r2SCAN+rVV10 run on Td-niobium iridium tetratelluride finished: atomic volume = 26.7 A^3/atom
DFT (r2SCAN) run on IrPt7 (Fm-3m) finished: atomic volume = 15.1 A^3/atom
DFT (r2SCAN) run on Rh13Cu3 (Amm2) finished: atomic volume = 13.4 A^3/atom
r2SCAN+rVV10 run on Mg3SbN (Pm-3m) finished: atomic volume = 16.3 A^3/atom
r2SCAN+rVV10 run on α-LiAlO2 (R-3m) finished: atomic volume = 7.9 A^3/atom [lab value: LiAlO2 (P41212): volume 10.43 Å³/atom (345 K, diffraction)]
DFT (r2SCAN) run on Pr3CdN (Pm-3m) finished: atomic volume = 26.2 A^3/atom
r2SCAN+U+rVV10 run on nickel metasilicate (NiSiO3) (R-3) finished: atomic volume = 8.7 A^3/atom
DFT (r2SCAN) run on DyPd4Si3 (P4/mmm) finished: atomic volume = 16.3 A^3/atom
DFT (r2SCAN) run on Ca2Pt2Ag (Immm) finished: atomic volume = 21.6 A^3/atom
r2SCAN+rVV10 run on MgV2Ru3 (P-3m1) finished: atomic volume = 13.5 A^3/atom
B3LYP run on In7Ga24AlO48 (Cm) finished: atomic volume = 12.0 A^3/atom
DFT (r2SCAN) run on Ti2Mn4Al3 (I4/mmm) finished: atomic volume = 14.7 A^3/atom